Calculated properties

Compound & Symmetry & lab value & Functional & Volume [Å³ per atom] \\
\hline
Pd2Te3 & R-3m & - & DFT (r2SCAN) & 24.2 \\
tetragonal Cu2 Pd1 Pt1 & P4/mmm & - & DFT-PBEsol & 13.1 \\
Ba4TeI4 & C2/m & - & MACE-MPA-0 (machine-learned potential) & 48.8 \\
rhombohedral NaInO$_2$ (sodium indate) & R$\bar{3}$m & - & PET-OMat-S (machine-learned potential) & 12.9 \\
Ta12RhAuSb2 & Pmm2 & - & hybrid DFT (HSE06) & 17.8 \\
LiH3Si2O6 & Fdd2 & - & MACE-MPA-0 (machine-learned potential) & 10.6 \\
cubic Ta (tantalum metal) & Im$\bar{3}$m & volume 18.01 Å³/atom (diffraction) & DFT (r2SCAN) & 18.1 \\
rhombohedral Cu4 Ga1 Te5 & R3m & - & PET-OMAD-S (machine-learned potential) & 25.5 \\
monoclinic Ge1 S1 Sn1 Te1 & Cm & - & DFT-PBEsol & 25.0 \\
monoclinic Co1 Cu1 Pt1 Ti1 & P2$_1$/m & - & PET-OMat-S (machine-learned potential) & 13.3 \\
tetragonal Al3 As5 B2 & I$\bar{4}$m2 & - & PET-MAD-S 1.6 (machine-learned potential) & 19.0 \\
NaAlSe2 & I-42d & NaAlSe2 (C2/c): volume 24.88 Å³/atom (diffraction) & PET-OMat-S (machine-learned potential) & 27.2 \\
orthorhombic As1 Hf2 Mg2 Sb1 & Cmcm & - & DFT-PBEsol & 21.1 \\
HgCd3S4 & Amm2 & - & Stillinger-Weber (force field) & 24.9 \\
orthorhombic Mo5 Ta2 Ti2 & Fmm2 & - & DFT-PBEsol & 15.8 \\
tetragonal Ni1 Pd2 Zn3 & P4/mmm & - & DFT-PBEsol & 13.0 \\
CaPtP & Pmc21 & - & r2SCAN+D3(BJ) & 19.4 \\
monoclinic Ga1 Ru4 Zr3 & C2/m & - & PET-MAD-S 1.6 (machine-learned potential) & 16.4 \\
tetragonal Br1 Cs1 F1 I1 & I4/mmm & - & PET-MAD-S 1.6 (machine-learned potential) & 35.9 \\
triclinic Cu4 Ge2 S4 Se1 Te3 Zn2 & P1 & - & DFT-PBEsol & 21.4 \\
tetragonal Co4 Ti3 V1 & P4/mmm & - & SevenNet-0 (machine-learned potential) & 12.9 \\
hexagonal Ir3 Ti1 & P6$_3$/mmc & Ir3 Ti1 (Pm-3m): volume 14.21 Å³/atom (diffraction) & DFT-PBEsol & 14.1 \\
L12 ZnPt$_3$ & Pm$\bar{3}$m & volume 14.75 Å³/atom (diffraction) & DFT-PBEsol & 14.5 \\
Nb3Mo2Co & P4/mmm & - & DFT-PBEsol & 15.5 \\